Calculated properties

compound & space group & method & isotropic shear modulus [GPa] & isotropic Young's modulus [GPa] & isotropic Poisson's ratio & elastic constant C11 [GPa] & elastic constant C12 [GPa] & elastic constant C13 [GPa] & experimental value \\
\hline
rhodochrosite (MnCO3) & R-3c & revTPSS & 43.1 & 113 & 0.314 & 200 & 86.0 & 67.6 & C11 224 GPa (Brillouin scattering), C12 93 GPa (Brillouin scattering), C13 76 GPa (Brillouin scattering) \\